[HSE06+D3(BJ)] Nb₃VO₁₀ (Pm, No. 6): computed band gap = 3.28 eV
[HSEsol] TeSeO6 (R32), 2 + 2 superlattice: computed band gap = 2.40 eV
[AM05+SOC] sudovikovite (platinum(IV) selenide): computed band gap = 0.00 eV; vs observed: PtSe2 (1T, P-3m1): band gap 0.62 eV (film, bilayer, scanning tunneling spectroscopy)
[PBEsol+D3(BJ)] Cd2Hg2ZnSe5 (R3m), +2.4% biaxial strain in the (10-10) plane, other dimensions held: computed band gap = 0.00 eV
[DFT-LDA] CaSn₂S₃ (I4/mmm, No. 139), +1.5% uniaxial deformation along [100]: computed band gap = 0.00 eV
[HSE] double perovskite tricalcium tungstate: computed band gap = 4.76 eV; vs observed: band gap 3.6 eV (powder, diffuse reflectance)
[r²SCAN] Nb₂IrCo₃ (R3̄m, No. 166): computed band gap = 0.00 eV
[GW (G0W0@HSE06)] KAg₃ZrSe₄ (P4̄3m, No. 215): computed band gap = 2.49 eV
[HSE] Zn₅SSe₄ (R3m, No. 160), +2.4% biaxial strain parallel to (112̄0): computed band gap = 2.22 eV; vs observed: ZnS0.2Se0.8 (P63mc): band gap 2.84 eV (nanostructure, UV-vis absorption edge)
[TASK] Ag₂Ga₂STe₃ (C2, No. 5), 1.5 GPa: computed band gap = 1.54 eV
[BLYP] CaLaIrIn (Amm2, No. 38): computed band gap = 0.00 eV
[DFT-LDA] Ga₅P₄As (R3m, No. 160): computed band gap = 1.22 eV; vs observed: Ga5P4As (alloy, F-43m): band gap 2.2 eV (300 K)